- Sr4Pt2AuZn [P-6m2]: PBEsol formation energy -0.55 eV per atom
- C15 NbCr2 [Fd-3m]: HSE06 (remark: doubtful: it includes the strain energy of another functional's geometry) formation energy 0.72 eV per atom [experiment: formation enthalpy -20.9 kJ/mol (cubic, 298 K)]
- RhTa₆Sb [Pm3̄, no. 200], superlattice period 1 + 1: WC (remark: doubtful: it includes the strain energy of another functional's geometry) formation energy -0.12 eV per atom
- PdLuLiSi [F4̄3m, no. 216]: r2SCAN formation energy -0.73 eV per atom
- Ga₃PtCo₂ [P4/mmm, no. 123]: r2SCAN formation energy -0.30 eV per atom
- L10 IrTa: PBEsol formation energy -0.58 eV per atom
- Ag₂Zn₂FeHf [Imm2, no. 44], superlattice period 1 + 1: SevenNet-0 (machine-learned potential) formation energy 0.06 eV per atom
- GaScGeTe [P2/m, no. 10], superlattice period 1 + 1: PBEsol formation energy -0.46 eV per atom
- AuW₃ [Pm3̄n, no. 223]: PBEsol formation energy 0.29 eV per atom
- GaAlCoIr₂FeMn₂ [Pmm2, no. 25], superlattice period 1 + 1: PBEsol formation energy -0.32 eV per atom
- full-Heusler SnCo₂Ti: WC (remark: doubtful: it includes the strain energy of another functional's geometry) formation energy -0.43 eV per atom [experiment: formation enthalpy -154 kJ/mol (powder, 298 K, high-temperature direct synthesis calorimetry)]
- TiTaRe2Mo2 [Imm2], 1 + 1 superlattice: r2SCAN+rVV10 (remark: doubtful: it includes the strain energy of another functional's geometry) formation energy -0.08 eV per atom
- CrVMoTaC₂ [Pm, no. 6], superlattice period 1 + 1: AM05 (remark: doubtful: it includes the strain energy of another functional's geometry) formation energy -0.34 eV per atom
- SnCr₃ [P6₃/mmc, no. 194]: r2SCAN formation energy 0.46 eV per atom
- Sn₂Cd₂Ir [Aea2, no. 41], superlattice period 1 + 1: WC (remark: doubtful: it includes the strain energy of another functional's geometry) formation energy -0.01 eV per atom
- AuAgCa₄O₆ [C2/m, no. 12], superlattice period 2 + 2: PBEsol formation energy -2.07 eV per atom
- ZnMgSi [Pmmn, no. 59], superlattice period 2 + 2: PBEsol formation energy 0.01 eV per atom
- AlNiPdPt [Pmmm, no. 47]: OFR2 (remark: doubtful: it includes the strain energy of another functional's geometry) formation energy -0.60 eV per atom
- Co₂Ir₂SiGe [P4/nmm, no. 129], superlattice period 2 + 2: PET-OMat-S (machine-learned potential) formation energy -0.24 eV per atom
- AlPd [Pnma, no. 62]: SOGGA11 (remark: doubtful: it includes the strain energy of another functional's geometry) formation energy -0.80 eV per atom [experiment: AlPd (phase not stated): formation enthalpy -39 kcal/mol (298 K)]
- scandium monoselenide [P6₃/mmc, no. 194]: MS-PBEl (remark: doubtful: it includes the strain energy of another functional's geometry) formation energy -1.62 eV per atom
- ZnMnSr₂O₂Se₂ [P3m1, no. 156]: PBEsol formation energy -1.74 eV per atom
- BiCu₂Ba₂As [P3̄m1, no. 164], superlattice period 2 + 2: vdW-DF2 (remark: doubtful: it includes the strain energy of another functional's geometry) formation energy -0.69 eV per atom
- Ir₂VTa [P4/mmm, no. 123], superlattice period 1 + 1: PBEsol formation energy -0.54 eV per atom